crystal; symmetry; case; method; remark; result; experiment
orthorhombic CsPbBr3; Pnma, #62; biaxial ε∥ = -0.5%, (010) plane; r2SCAN+rVV10; -; computed minimum vertical band gap 3.333 eV; -
Au2CuAsO4; P1, #1; -; MS2; doubtful: the gap is so narrow that the bands may be crossed or inverted; computed minimum vertical band gap 0.494 eV; -
Al2B4PAs5; Cm; -; r2SCAN0; -; computed minimum vertical band gap 2.140 eV; -
lithium tantalum oxide (Li7TaO6); R3, #146; shear strain of +2.25% between the [0001] and [11-20] directions; DSH; -; "computed minimum vertical band gap 7.997 eV; optical transition energy (median) 13.10 eV"; -
B-Ta2O5; C2/c, #15; uniaxial strain ∥ [100]: +0.75%; GLLB-SC; -; computed minimum vertical band gap 5.762 eV; unstrained Ta2O5 (Amm2): band gap = 4.0 eV (powder, diffuse reflectance)
LuAlH6; R-3m; at 2 GPa; HSE06; -; "computed minimum vertical band gap 3.853 eV; hole effective mass (harmonic mean over directions) 0.435 m_0"; -
CaLi2SiTe4; I-42m, #121; -; HSE06; -; "computed minimum vertical band gap 1.062 eV; hole effective mass (harmonic mean over directions) 0.372 m_0"; -
AuAgCl6; P312; +2.25% biaxial strain in the (0001) plane, other dimensions held; HSE06; -; "computed minimum vertical band gap 1.466 eV; strain-induced change in total energy 2.585 meV per atom; mean in-plane stress σ∥ (positive = tensile) 0.851 GPa"; -
AuPF6; Fm-3m; -; LDA; -; computed minimum vertical band gap 1.111 eV; -
TeAsI; P21/m, #11; -; GW (G₀W₀@r2SCAN); -; computed minimum vertical band gap 1.440 eV; -
francium sodium lithium selenide (Fr2NaLiSe2); P-4m2, #115; using the Fr2NaLiTe2 cell parameters; SOGGA11-X; -; computed minimum vertical band gap 3.678 eV; -
Rb2K2AuBr2Cl; P2/m; -; HSE06; -; computed minimum vertical band gap 3.747 eV; -
PbSn2Mg2Te5; I4mm; +2% uniaxial strain along [110]; LDA; -; computed minimum vertical band gap 0.579 eV; -
Ga4Al3N3As4; Imm2, #44; -; GW (G₀W₀@r2SCAN); -; computed minimum vertical band gap 0.781 eV; -
hafnium oxide (HfO2); Fm-3m, #225; using the NpO2 cell parameters; rVV10+U; -; computed minimum vertical band gap 3.027 eV; unstrained HfO2 (phase not stated): smallest direct gap = 5.9 eV
TiSi2O6; C2, #5; shear strain of +5.4% between the [001] and [010] directions; HSE06; -; computed minimum vertical band gap 6.130 eV; -
Cd6TiO8; Fm-3m; at 6 GPa; GLLB-SC; -; computed minimum vertical band gap 1.585 eV; -
Cs3KPd2H4; Amm2; on the lattice of Cs3RbPd2H4; HSE06; -; computed minimum vertical band gap 1.805 eV; -
lead tin mercury sulfide (Pb3SnHgS5); R3m, #160; -; HSE06; -; computed minimum vertical band gap 0.828 eV; -
La3Li3Bi4; I-43d; -; PBEsol; -; computed minimum vertical band gap 0.422 eV; -
Sr2As2O2Se3; C2/m, #12; using the Sr2Sb2O2Se3 cell parameters; B1WC; -; computed minimum vertical band gap 1.754 eV; -
ordered Hg0.25Cd0.75S; R3m, #160; -; HSE06; -; computed minimum vertical band gap 1.464 eV; -
SnGeSeTe; R3m; +2% uniaxial strain along [0001]; HSE06; -; computed minimum vertical band gap 0.618 eV; -
KGaGeO4; I-4, #82; uniaxial strain ∥ [110]: -3%; HSE06; -; computed minimum vertical band gap 3.847 eV; -
SrAg2SnS4; I222; -; MS0; -; computed minimum vertical band gap 1.173 eV; -
AlIn5P4Sb2; Cm, #8; -; HSE06; -; computed minimum vertical band gap 0.651 eV; -
In3Ga2SbAs4; Cm, #8; -; HSE06; -; computed minimum vertical band gap 0.234 eV; -
Al2CF2; R-3m, #166; -; evGW0@r2SCAN; -; computed minimum vertical band gap 3.166 eV; -
scheelite-type LuVO4; -; shear strain of +2.25% between the [001] and [100] directions; r²SCAN; -; computed minimum vertical band gap 2.903 eV; unstrained LuVO4 (I41/amd): band gap = 3.76 eV (optical absorption)
zinc-blende BP; F-43m; -; LDA; -; computed minimum vertical band gap 3.427 eV; BP (F-43m): smallest direct gap = 4.25 eV (film, photo- and electroreflectance)
beta-InSe; P63/mmc; +1.12% shear strain between [11-20] and [1-100]; B3LYP; -; computed minimum vertical band gap 1.532 eV; unstrained InSe (P63/mmc): band gap = 1.27 eV (300 K, optical absorption)
WMo2Se4Te2; P3m1; +3.6% uniaxial strain along [11-20]; r2SCAN+rVV10; -; computed minimum vertical band gap 0.631 eV; -